Within optB88-vdW, MnLa$_2$BaS$_5$ in No. 140 (remark: not the ground state) is found to have a maximum local spin moment of 3.914 μ_B. Experimentally, it has an ordered moment of 4.21 μB (for Mn, 7 K, powder neutron diffraction).
rutile vanadium dioxide in No. 136 was studied in HSE06, where its maximum local spin moment equals 1.021 μ_B.
The (11-20) surface of NaLiCuF6 in P312 (7.5 Å film) was studied in HSE06, where its maximum local spin moment equals 1.303 μ_B.
Within HSE06, the (001) Ir$_4$Mn surface in No. 87 (3.8 Å slab) (remark: not the ground state) is found to have a maximum local spin moment of 4.513 μ_B.
Within HISS, V$_2$MgO$_4$ in No. 74 is found to have a maximum local spin moment of 1.712 μ_B. Measurements on V2MgO4 (tetragonally distorted spinel, I-4m2) find an ordered moment of 0.47 μB (for V, neutron diffraction).
ScCr2AlS6 in R3 was studied in PBEsol, where its maximum local spin moment equals 2.712 μ_B.
Within PBEsol, N substituting for O (next to 1 Cd and 3 Zn) in CdZn5O6 in C222 (1 in 12) (remark: doubtful: two programs disagree under PBEsol) is found to have a maximum local spin moment of 0.373 μ_B.
Within LDA+U+SOC, Ruddlesden–Popper potassium tetrafluoronickelate(II) (remark: not the ground state) is found to have a maximum local spin moment of 1.845 μ_B and a highest atom-resolved orbital moment m$_L$ in absolute value of 0.315 μ_B. Measurements on it find an ordered moment of 2 μB (K2NiF4 type, for Ni).
Within PBEsol, the (11-20) surface of InMnVF6 in P312 (11.0 Å film) is found to have a maximum local spin moment of 4.323 μ_B.
Within r2SCAN0, F replacing O in calcium tungstate in No. 141 (substitution level 1/24) (remark: doubtful: differences from other cells or methods may come from unequal k-meshes, smearings or other settings) is found to have a maximum local spin moment of 0.337 μ_B.
NpNa$_4$O$_5$ in No. 87 was studied in r2SCAN, where its maximum local spin moment equals 0.977 μ_B.
the (010) double perovskite NiMnIn$_2$O$_6$ surface (5.3 Å slab) was studied in r2SCAN (remark: doubtful: the result may have an error that comes from the set-up or the analysis), where its maximum local spin moment equals 2.613 μ_B.